Computed values

PET-MAD-S 1.6 (machine-learned potential) gives Sn2GeSi (P-4m2) (remark: without LO-TO splitting) an ω_max(Γ) of 324 cm-1.

PBEsol predicts that cubic barium chloride (at 6 GPa) (remark: without LO-TO splitting) has an ω_max(Γ) of 207 cm-1.

PBEsol gives α-gallium (at 5 GPa) (remark: without LO-TO splitting) an ω_max(Γ) of 264 cm-1. In the lab, Ga (Cmce) at ambient pressure shows a highest zone-centre phonon of 246 cm⁻¹ (Raman scattering).

MEAM (force field) predicts that α-Ti (P63/mmc) (-2.4% biaxial strain in the (0001) plane, other dimensions held) (remark: without LO-TO splitting) has an ω_max(Γ) of 274 cm-1.